Calculated properties

Calculations on Au2AlInO4 in R-3m (on the lattice of Au2AlGaO4) with hybrid DFT (HSE06) yield a calculated smallest direct gap of 2.462 eV.
With hybrid DFT (HSE06), we obtain for lanthanum gallate (LaGaO₃) in Imma a calculated smallest direct gap of 5.345 eV. Experimentally, LaGaO3 (orthorhombic perovskite, Pnma) has a band gap of 4.4 eV.
Calculations on C₂₂H₂₅Br₂NO₂S₂Sn in P1̄ with RS-DDH yield a calculated smallest direct gap of 3.511 eV.
Calculations on rubidium tribromide (RbBr₃) in R3̄m with DFT (r2SCAN) yield a calculated smallest direct gap of 2.694 eV.
Calculations on cesium oxide (Cs₂O) in Pnma with HSE06@PBE yield a calculated smallest direct gap of 3.110 eV. Experimentally, Cs2O (R-3m) has a smallest direct gap of 2.2 eV (powder, 4.2 K, optical absorption).
Calculations on C₄H₅N₃O₅ in P1̄ with vdW-DF-cx yield a calculated smallest direct gap of 2.666 eV.
Calculations on Al₅As₄InP₂ in P3m1 (+2% uniaxial strain along [1-100]) with SCAN yield a calculated smallest direct gap of 1.561 eV.
With DFT-LDA, we obtain for Li₂Nb₂SSe₃ in P3m1 a calculated smallest direct gap of 1.222 eV.
Calculations on O₆ScY₃ in R3̄ (+0.75% biaxial strain in the (10-10) plane) with hybrid DFT (HSE06) yield a calculated smallest direct gap of 6.138 eV, an energy relative to the unstrained cell of 1.207 meV/atom and a mean in-plane stress, positive in tension of 2.024 GPa.
Calculations on C₄H₁₂F₄O₂Se₂Sn₂ in P1̄ (at 1.5 GPa) with r2SCAN+D3(BJ)-ATM yield a calculated smallest direct gap of 4.130 eV.
With evGW@r2SCAN, we obtain for HgPb₂S₄Sn in R3̄m a calculated smallest direct gap of 0.644 eV.
With HSE12s, we obtain for LaN₄Rb₂Re in I4̄ (at 1 GPa) a calculated smallest direct gap of 2.932 eV.
With hybrid DFT (HSE06), we obtain for Cd3AsCl3 in Pm a calculated smallest direct gap of 1.560 eV, a shear modulus (Hill average) of 7.11 GPa, a Young's modulus (Hill average) of 18.91 GPa, a Poisson's ratio (Hill average) of 0.330, a longitudinal speed of sound in a polycrystal of 2.743 km/s and a transverse speed of sound in a polycrystal of 1.381 km/s.
With HSE06+D3(BJ), we obtain for As4Se2S3 in C2/c (-1.2% uniaxial strain along [100]) a calculated smallest direct gap of 1.543 eV and a median energy of the optical transitions of 4.701 eV.
Calculations on C2H7N3S2 in P-1 with DD-r2SCANH yield a calculated smallest direct gap of 3.337 eV.
Calculations on CuNb₁₃O₃₃ in C2/m with hybrid DFT (HSE06) yield a calculated smallest direct gap of 2.449 eV.
Calculations on HNbSSe in R3m (-3% uniaxial strain along [11-20]) with AM05 yield a calculated smallest direct gap of 2.289 eV.
Calculations on silver gallium telluride (AgGaTe₂) in P4̄m2 with hybrid DFT (HSE06) yield a calculated smallest direct gap of 0.520 eV and a median energy of the optical transitions of 4.553 eV. In the lab, AgGaTe2 (chalcopyrite, I-42d) shows a band gap of 1.32 eV (298 K, direct).
With GW (G₀W₀@r2SCAN), we obtain for F₄O₂Rb₂Te in I4/m a calculated smallest direct gap of 7.488 eV and a median energy of the optical transitions of 17.55 eV.
Calculations on C4H6N2O4 in P-1 (at 1 GPa) with TM yield a calculated smallest direct gap of 3.217 eV.
With BLYP+D3, we obtain for Br₂H₄K₃Rb₃ in C2 a calculated smallest direct gap of 3.792 eV.
With TASK, we obtain for F₈NbSc in Amm2 a calculated smallest direct gap of 5.465 eV.
Calculations on Ag₂MgSe₄Ti in I4̄ with hybrid DFT (HSE06) yield a calculated smallest direct gap of 2.435 eV, a hole mass (harmonic mean over directions) of 0.974 m_e, a shear modulus (Hill average) of 11.69 GPa, a Young's modulus (Hill average) of 32.43 GPa, an elastic constant C11 of 60.74 GPa and an elastic constant C12 of 42.21 GPa.
Calculations on C₁₀H₁₂N₂ in P2₁/c (at 1 GPa) with r2SCAN+D3(BJ) yield a calculated smallest direct gap of 4.151 eV.
Calculations on AuCs₂Sb in Cmcm with DD-r2SCANH yield a calculated smallest direct gap of 2.054 eV.
With hybrid DFT (HSE06), we obtain for Mg₅PbSe₄Te₂ in P3m1 a calculated smallest direct gap of 2.224 eV.
Calculations on Sr3Pb3N2Bi2 in P-3m1 (at 2 GPa) with B3LYP (remark: doubtful) yield a calculated smallest direct gap of 0.637 eV.
With OFR2, we obtain for Sr2NH in Fd-3m (on the lattice of Sr2NF) a calculated smallest direct gap of 1.725 eV.
With DD-PBE0, we obtain for KH2OCl in Pmma a calculated smallest direct gap of 9.086 eV.
Calculations on chlorine (Cl) in Cmce (+2.25% uniaxial strain along [100], other dimensions held) with DSH yield a calculated smallest direct gap of 6.641 eV.
With hybrid DFT (HSE06), we obtain for Mg3Hg4Se7 in R3m (R3m order with 43% unlike pairs) a calculated smallest direct gap of 0.761 eV and an energy relative to the R3m order with 14% unlike pairs of 1.493 meV/atom.
With MN15, we obtain for Al₃As₂P in I4̄m2 (on the lattice of Ga3PAs2) a calculated smallest direct gap of 3.805 eV.